{"compound": "HfRuNiSi2", "space_group": "I-4m2", "method": "PET-OMat-S (machine-learned potential)", "volume [Å³/atom]": 14.5}
{"compound": "GaB2As3", "space_group": "P3m1", "method": "rMS-RPBEl", "volume [Å³/atom]": 16.8}
{"compound": "Cs2PtI2Br2", "space_group": "Pmm2", "method": "LAK", "volume [Å³/atom]": 46.6}
{"compound": "Rb2TlPO4", "space_group": "I-42m", "method": "PBEsol", "volume [Å³/atom]": 19.3}
{"compound": "Ag2CaSiTe4", "space_group": "I-42m", "method": "r²SCAN", "volume [Å³/atom]": 33.1}
{"compound": "BaCa2Br6", "space_group": "P-31m", "system": "+2.4% uniaxial strain along [0001]", "method": "HSE06", "volume [Å³/atom]": 37.8}
{"compound": "SrZnAgSn2", "space_group": "I-4m2", "method": "PBEsol+D3(BJ)", "volume [Å³/atom]": 23.2}
{"compound": "Ti2Ag", "space_group": "I4/mmm", "method": "EAM (force field)", "volume [Å³/atom]": 17.9}
{"compound": "SrAgP", "space_group": "P63/mmc", "experiment": "volume = 23.09 Å³/atom (diffraction)", "method": "TM", "volume [Å³/atom]": 22.7}
{"compound": "Ni2CuIn", "space_group": "I4/mmm", "method": "HSE06", "volume [Å³/atom]": 13.1}
{"compound": "Ni5SiAs", "space_group": "P4/mmm", "method": "r²SCAN", "volume [Å³/atom]": 11.6}
{"compound": "Ta5Al", "space_group": "Cmmm", "method": "MS-PBEl", "volume [Å³/atom]": 17.4}
{"compound": "HfZrPtS6", "space_group": "P3m1", "system": "+0.75% biaxial strain in the (0001) plane", "method": "r²SCAN+D3(BJ)", "volume [Å³/atom]": 21.4}
{"compound": "KNa2Sb", "space_group": "Fm-3m", "method": "SCAN", "volume [Å³/atom]": 28.4}
{"compound": "Ca3Ga2As4", "space_group": "C2/c", "method": "PBEsol", "volume [Å³/atom]": 23.7}
{"compound": "LiCuS", "space_group": "Cmcm", "method": "HSE06", "volume [Å³/atom]": 14.8}
{"compound": "W2Co", "space_group": "Fmmm", "method": "PET-OMAD-S (machine-learned potential)", "volume [Å³/atom]": 13.8}
{"compound": "rhombohedral graphite (C)", "space_group": "R-3m", "experiment": "volume = 8.74 Å³/atom (diffraction)", "method": "BEEF-vdW", "remark": "doubtful: it relaxed to a cell whose proportions differ from the given one's by over 8%", "volume [Å³/atom]": 9.6}
{"compound": "ReCu4In", "space_group": "F-43m", "method": "HSE06", "volume [Å³/atom]": 13.5}
{"compound": "NbMoIr2Al4", "space_group": "P-4m2", "method": "PET-OMat-S (machine-learned potential)", "volume [Å³/atom]": 15.3}
{"compound": "ordered RhNiAs0.5P0.5", "space_group": "P4mm", "method": "PET-OMat-S (machine-learned potential)", "volume [Å³/atom]": 12.7}
{"compound": "Zr2Mo3Al", "space_group": "R-3m", "method": "SevenNet-0 (machine-learned potential)", "volume [Å³/atom]": 18.2}
{"compound": "CuIn2AsTe2", "space_group": "I-4m2", "method": "r²SCAN", "volume [Å³/atom]": 29.7}
{"compound": "rock-salt ScSe", "space_group": "Fm-3m", "experiment": "volume = 20.09 Å³/atom (diffraction)", "method": "MS2", "volume [Å³/atom]": 20.2}
{"compound": "KAs", "space_group": "Cmcm", "experiment": "KAs (P212121): volume = 34.11 Å³/atom (diffraction)", "method": "r²SCAN", "volume [Å³/atom]": 31.8}
{"compound": "Fe2Pd4CuPt", "space_group": "Cmmm", "method": "MACE-MPA-0 (machine-learned potential)", "volume [Å³/atom]": 14.4}
{"compound": "MgTe", "space_group": "Pmmn", "experiment": "MgTe (P63mc): volume = 33.00 Å³/atom (diffraction)", "method": "PBEsol", "volume [Å³/atom]": 35.8}
{"compound": "Sc6Se5S", "space_group": "P-62m", "method": "SevenNet-l3i5 (machine-learned potential)", "volume [Å³/atom]": 20.4}
{"compound": "SiTe2", "space_group": "Fdd2", "method": "PET-OMat-S (machine-learned potential)", "volume [Å³/atom]": 40.8}
{"compound": "Hf3AuCu2", "space_group": "P4/mmm", "method": "TM", "volume [Å³/atom]": 17.2}
{"compound": "ScTiNi4", "space_group": "F-43m", "method": "r²SCAN+rVV10", "volume [Å³/atom]": 12.7}
{"compound": "TiZr2S2Se4", "space_group": "C2/m", "system": "+0.75% biaxial strain in the (010) plane", "method": "GFN1-xTB (tight binding)", "remark": "doubtful: it relaxed to a cell whose proportions differ from the given one's by over 8%", "volume [Å³/atom]": 21.4}